Computed values

Compound, Symmetry, System, Functional, Remark, Result, observed
InGa6Sb5As2, R3m, "ε_biax = +3% in the (0001) plane, all other strains zero", r2SCAN meta-GGA, -, DOS near E_F (about ±0.4 eV) 0.058 states/eV per atom; total energy per atom referenced to zero strain 19.70 meV per atom; average in-plane stress (tensile positive) 3.596 GPa, -
SrO2, I4/mmm, at 9 GPa, HSE06 hybrid DFT, -, length of lattice vector a 3.459 angstrom; lattice constant c 6.448 angstrom; crystallographic density D_x 5.149 g/cc; mean nearest-neighbor separation 1.806 angstrom; shortest bond length from O to its first coordination sphere 1.462 angstrom; longest O bond length in the first coordination shell 1.462 angstrom, "SrO2 (CaC2 type, I4/mmm) at ambient pressure: a = 5.03 Å (larger face-centred tetragonal cell); SrO2 (I4/mmm) at ambient pressure: density = 4.78 g/cm³"
Gd2CuO4, I4/mmm, -, N12, -, DOS near E_F (about ±0.2 eV) 0.104 states/eV per atom; spin polarization near the Fermi level 2.15 %; maximum local spin moment 6.733 μB, -
Zr8SiC3, R-3m, -, SevenNet-l3i5 (machine-learned potential), -, shear modulus (VRH average) 39.93 GPa; Hill-averaged Young's modulus 105.8 GPa; c11 190.5 GPa; c12 77.30 GPa; c13 61.03 GPa; c33 141.5 GPa, -
In5GaAl2N2P6, Cm, -, r2SCAN meta-GGA, -, volume per atom 21.0 Å3/atom, -
Al2WO6, P-31m, -, TASK, -, hole effective mass (harmonic mean over directions) 0.831 mₑ, -
CS2, P42/mnm, at p = 2 GPa, r2SCAN+rVV10, doubtful, hole effective mass (harmonic mean over directions) 0.760 mₑ, -
CsLiHgF6, P-31c, -, r2SCAN meta-GGA, -, enthalpy of formation -1.92 eV per atom, -
Nb2Ti3V4, P-3m1, -, GGA-PBEsol, -, DOS near E_F (about ±0.2 eV) 1.283 states/eV per atom, -
NaMgSb, P4/nmm, uniaxial strain ε = +2% along [110], PET-OMAD-S+D3(BJ) (machine-learned potential), -, volume per atom 25.5 Å3/atom, unstrained NaMgSb (P4/nmm): volume = 27.57 Å³/atom (diffraction)
La6HfNbBi10, P-31m, -, PET-OMAD-S (machine-learned potential), -, frequency of the lowest Γ-point optical mode (negative values denote imaginary frequencies) 36.38 cm-1, -
Zn2SnGeS6, R3, -, r2SCAN+D3(BJ), -, enthalpy of formation -0.57 eV per atom, -
Hf2Zr2C2SeS, P-6m2, P-6m2 order with 37% unlike pairs, PET-OMat-S (machine-learned potential), -, "E_rel (reference: P-6m2 ordering, 32% unlike pairs) 1.615 meV per atom", -
C18H14N2S4, P21/c, "(100) biaxial strain, ε = -1%", r2SCAN+D4, -, total energy per atom referenced to zero strain 0.167 meV per atom; average in-plane stress (tensile positive) -0.271 GPa, -
Mn3Pd4In, I4/mmm, -, mBEEF, not the ground state; doubtful: it includes the strain energy of another functional's geometry, enthalpy of formation -0.54 eV per atom, -
Ag2Ir5, I4/mmm, -, PET-OMat-S (machine-learned potential), -, volume per atom 15.4 Å3/atom, -